First-principles data

Crystal  Symmetry  Functional  Volume per atom [Å³ per atom]  experimental value
NbCu$_{4}$Al$_{8}$  I4/mmm  DFT (r2SCAN)  14.1  -
Ru$_{2}$Ir$_{2}$B  P6$_{3}$/mmc  DFT (r2SCAN)  12.4  -
Ta$_{2}$Si  I4/mcm  r2SCAN+rVV10  15.9  -
YAlGeO$_{5}$  Pbam  DFT (r2SCAN)  10.6  -
ZrIrSi  Pnma  DFT (r2SCAN)  16.0  -
ThRhSi$_{3}$  I4mm  DFT (r2SCAN)  17.6  -
HfPtPb  Cmcm  r2SCAN+rVV10  23.6  -
K$_{13}$Mg(PO$_{4}$)Te$_{6}$  R$\bar{3}$m  DFT (r2SCAN)  36.8  -
CsSn$_{2}$BrCl$_{4}$  I4/mcm  r2SCAN+rVV10  31.6  -
Li$_{2}$MoO$_{4}$  Pnma  DFT (r2SCAN)  13.3  Li2MoO4 (R-3): volume = 13.49 Å³/atom (150 K, diffraction)
LuAuBi  F$\bar{4}$3m  r2SCAN+rVV10  26.1  -
Mg$_{2}$ThN$_{2}$  P$\bar{3}$m1  DFT (r2SCAN)  13.9  -
Ba2Th5Si12  P6/mmm  r2SCAN+rVV10  23.1  -
SrCoN  P4$_{2}$/mmc  r2SCAN+rVV10  16.7  -
Bi2(SO4)3  R-3  DFT (r2SCAN)  16.9  -
fluorite-type BaF$_{2}$  -  r2SCAN+rVV10  19.5  volume = 19.86 Å³/atom (diffraction)